Computed values

B1 TiC / MS-B86bl / atomic volume: 10 Å³/atom; vs experiment: volume = 10.13 Å³/atom (diffraction)
NaPdTl2F6 (space group I4/mmm) / SevenNet-0 (machine-learned potential) (remark: without LO-TO splitting) / maximum zone-center phonon frequency (no LO-TO splitting): 434 cm-1
Mn2CaO5 (space group Pmmn), uniaxial strain ∥ [001]: +3% / GGA-PBEsol / maximum local spin moment: 2.124 μ_B / strain energy Es: 0.710 meV per atom / longitudinal stress in uniaxial tension (+) or compression (−): 0.620 GPa
Cu2SnSiP4 (space group Ama2) / GGA-PBEsol / ΔHf: -0.1 eV per atom
RuLaSbO6 (space group P312) / GGA-PBEsol / net magnetic moment μ: 0.2 μB per atom
TiScBr6 (space group R-3) / GAM / net magnetic moment μ: 0.1 μB per atom
PdO2F5 (space group P1), uniaxial strain ∥ [001]: +1.2% / LDA / theoretical band gap Eg: 0.0 eV
Ni4CrZrTe6 (space group Pm) / r2SCAN+rVV10 (remark: doubtful) / average distance from the Cr site to its 10 nearest neighbors: 2.784 Å
Zn4CdMgSe6 (space group P3m1), uniaxial strain ∥ [1-100]: -1.5% / MS-PBEl / theoretical band gap Eg: 1.3 eV
P4SO6 (space group P2_1/c) / PET-OMat-S+D3(BJ) (machine-learned potential) / wavenumber of the lowest-lying optical phonon at the Brillouin zone centre (negative if imaginary): 39.67 cm-1
SrCaS4 (space group C2/m) / PBEsol+D3(BJ) (remark: doubtful) / me*: 0.35 m0
Ge6O (space group P-31m) / PET-OMat-S (machine-learned potential) / atomic volume: 18 Å³/atom
ZnCd2Mg3S6 (space group P-4m2) / HSE06 / theoretical band gap Eg: 3.3 eV
Pd3SnSSe4 (space group P3m1) / rev-vdW-DF2 / theoretical band gap Eg: 0.0 eV
CoPtFe3Mn (space group Pmm2), at the lattice parameters of MnFe3PtPd / LDA (remark: doubtful) / net magnetic moment μ: 1.0 μB per atom
Pd7Fe2 (space group Fmmm), magnetic moments reversed on every other (110) plane / GGA-PBEsol / atomic volume: 14 Å³/atom